Computed values

[HSE06] AgAlO2 in P63/mmc: theoretical minimum vertical band gap = 4.207 eV
[MS-PBEl] VNi₂Al in No. 123: cell volume per atom = 11.8 Å³/atom
[HSE06] MgCoZn₄O₆ in No. 143 (remark: doubtful): theoretical VBM–CBM gap = 2.13 eV
[rev-vdW-DF2] HgF in No. 139: cell volume per atom = 18.9 Å³/atom; vs expt.: volume 18.25 Å³/atom (diffraction)